CuYTe2 (#122); r2SCAN; frequency of the lowest Γ-point optical mode (negative values denote imaginary frequencies) 41.74 cm-1
CaAu3B (#99); PBEsol; K_0 122 GPa
CuInSSe (#24), -0.75% [001] uniaxial strain; r2SCAN; computed electronic band gap 0.19 eV [measured: unstrained CuInSSe (alloy, I-42d): band gap 1.2 eV]
Ca2RhCuGa (#44); PET-OMat-S (machine-learned potential) (remark: without LO-TO splitting); highest phonon wavenumber at q = 0 (without LO–TO splitting) 219 cm-1
ZrV4Mo (#216); rev-vdW-DF2 (remark: without LO-TO splitting); highest phonon wavenumber at q = 0 (without LO–TO splitting) 343 cm-1
Ba2Au3 (R-3m); PBEsol; frequency of the lowest Γ-point optical mode (negative values denote imaginary frequencies) 39.86 cm-1; 300 K lattice-scattering resistivity in the basal plane 33.23 uOhm cm; c-axis electron-phonon resistivity at 300 K 36.84 uOhm cm; λ 0.385; electronic mean free path at T = 300 K 6.837 nm
MgLaZn2In (#22); PBEsol; density of states N(E) averaged over approximately E_F ± 0.4 eV 0.599 states/eV per atom
wurtzite CdS (P63mc), -1% uniaxial strain along [11-20]; r2SCAN; volume per atom 25.4 Å^3/atom [measured: unstrained CdS (P63mc): volume 25.12 Å³/atom (diffraction)]